| crystal | symmetry | system | measured | method | remark | result |
|---|---|---|---|---|---|---|
| IrRhNi4Al6 | I4mm, No. 107 | - | - | DFT-PBEsol | - | bulk modulus B 189 GPa |
| Ti2Se5S | Pm, No. 6 | - | - | GAM | - | calculated bandgap energy 0.00 eV |
| Cu4P3Te4 | P-1, No. 2 | - | - | PET-OMAD-S (machine-learned potential) | - | formation energy from the elements -0.01 eV per atom |
| V3B4 | Immm | at 2 GPa | V3B4 (Immm) at ambient pressure: volume = 8.62 Å³/atom (295 K, diffraction) | r2SCAN-L | - | average volume per atom 8.4 A^3/atom |
| Ta2Au2C | R-3m, No. 166 | - | - | BEEF-vdW | - | calculated bandgap energy 0.00 eV |
| La2Ir5PtCd | Cm, No. 8 | - | - | PET-OMAD-S (machine-learned potential) | - | average volume per atom 19.1 A^3/atom |
| HfTi3C2Se2 | P3m1, No. 156 | - | - | HSE12s | - | calculated bandgap energy 0.00 eV |
| WIr2 | C2/m | - | - | DFT-r2SCAN | - | density of electronic states g(E) within roughly 0.2 eV on either side of the Fermi level 0.735 states/eV per atom |
| SrBiFeSnO6 | R3, No. 146 | - | - | DFT-HSE06 | not the ground state | bulk modulus B 140 GPa |
| ZrAuIn | P-43m, No. 215 | - | - | HSEsol | - | calculated bandgap energy 0.00 eV |
| Pd2Al | Pnma, No. 62 | - | - | DFT-r2SCAN | - | average volume per atom 14.4 A^3/atom |
| Pd4PtS | C2/m, No. 12 | - | - | DFT-PBEsol | - | average volume per atom 14.5 A^3/atom |
| NbPt2SSe5 | P3m1, No. 156 | - | - | DFT (LDA) | doubtful: it includes the strain energy of another functional's geometry | formation energy from the elements -0.54 eV per atom |
| ZnTlGaSe2Te2 | C2, No. 5 | in the unit cell of ZnInGaSe2Te2 | - | DFT-PBEsol | doubtful: the gap is so narrow that the bands may be inverted | electron effective mass 0.17 m₀ |
| Rb2AuRhF6 | Fm-3m, No. 225 | in the unit cell of Rb2AgRhF6 | - | M08-SO | - | calculated lowest direct bandgap 6.242 eV |
| Ge2SeTe | - | atomically thin sheet | - | DFT-HSE06 | - | calculated bandgap energy 0.91 eV |